crystal	space group	system	experiment	theory	theoretical band-gap energy [eV]
ZrTiGe	I4/mmm, no. 139	-	-	GGA-PBEsol	0.00
Co₂Ga₂Sn	P3̄m1, no. 164	(0001)-oriented surface, thickness t = 9.7 Å	-	HSE	0.00
Ta₂Al₃	-	(100) thin film, roughly 9 Å in thickness, outermost Al sites occupied by Ru	-	r²SCAN	0.00
LiSnAs	R3̄m, no. 166	(101̄1)-oriented surface, thickness t = 7.2 Å	-	HSE	0.78
Ge₂STe	-	freestanding sheet	-	HSE12	1.15
Zr₄NiBi₂	I4/mcm, no. 140	(101)-oriented surface, thickness t = 6.9 Å	-	GGA-PBEsol	0.00
Ga₃NAsSb	Imm2, no. 44	(010)-oriented surface, thickness t = 7.8 Å	-	r²SCAN+SOC	0.00
lead polonide	Fm3̄m, no. 225	(001)-oriented surface, thickness t = 6.6 Å	-	HSE	1.27
Ba₆NiAu	P3̄1c, no. 163	(112̄0)-oriented surface, thickness t = 7.7 Å	-	GGA-PBEsol	0.00
baryte (barium sulphate)	-	(100)-oriented surface, thickness t = 8.8 Å	-	HSE	6.23
Ti4Nb4Mo4CoCu3	P-43m	-	-	r²SCAN	0.00
BaRhPdSb₂	-	(100) thin film, ≈9-Å-thick layer with the outermost Rh substituted by Co, indices in the ordered crystal's lattice basis	-	r²SCAN	0.00
Sc3RuCoAl4	P-6	-	-	GGA-PBEsol	0.00
YTaN₂O	Pmc2₁, no. 26	-	YTaN2O (alloy, Pnma): band gap 2.1 eV (diffuse reflectance)	HISS	2.92
NiGeP₃	Cc, no. 9	(010)-oriented surface, thickness t = 15.8 Å	-	HSE	0.00
CoNi₂	Immm, no. 71	-	-	HISS	0.00
CdHgZn₃Te₅	R3m, no. 160	(112̄0)-oriented surface, thickness t = 6.6 Å	-	HISS	2.44
Ba₂SiSe₃S₂	Cm, no. 8	-	-	r²SCAN50	4.32
La₃ZnN	-	(112̄0) thin film, ≈11-Å-thick layer with the outermost La substituted by Lu, indices in the ordered crystal's lattice basis	-	HSE	0.00
MgAg₂SiS₄	I4̄2m, no. 121	(100)-oriented surface, thickness t = 13.7 Å	-	r²SCAN	1.65
Cd₄HgSeTe₄	Cm, no. 8	(010)-oriented surface, thickness t = 9.1 Å	-	HSE	1.96
Ca₅Au₄In	P4/mmm, no. 123	(110)-oriented surface, thickness t = 10.1 Å	-	r²SCAN	0.00
B₄PN₃	Imm2, no. 44	-	-	HSE	2.26
tungstic oxide	P6₃22, no. 182	-	WO3 (P21/c): band gap 2.7 eV	r²SCAN	1.60
Y₃Cu₄Zn₂	C2/m, no. 12	-	-	r²SCAN	0.00
Sc₃Pd₇	C2/m, no. 12	(100)-oriented surface, thickness t = 14.1 Å	-	GGA-PBEsol	0.00
Nb4Co3Ni3Al2	Pm	-	-	HSE	0.00
PdAuSn6Sb2	-	(100) film, about 12 Å thick (on the ordered crystal's own axes), with Bi for the outermost Sn	-	HSE	0.00
Al₂Si₂P₃Br₃	P31m, no. 157	freestanding sheet, layer count 3	-	HSE06+D3	2.78
LaYAgCu	P4mm, no. 99	(110)-oriented surface, thickness t = 5.0 Å	-	HSE	0.00
Fe₂Pd₈Ag	-	(100) thin film, ≈13-Å-thick layer with the outermost Fe substituted by Ru, indices in the ordered crystal's lattice basis	-	GGA-PBEsol	0.00
Mg6In2Ga	P-62m	(10-10) surface, 13.9 Å film	-	HSEsol+SOC	0.00